compound, lab value, functional, Heyd–Scuseria–Ernzerhof (HSE06) bulk modulus B [GPa], HSE06 shear modulus G [GPa], Young's modulus E from the HSE06 hybrid functional [GPa]
BIBO (BiB₃O₆), bulk modulus 38 GPa (high-pressure powder XRD), DFT-HSE06, 53, 29, 73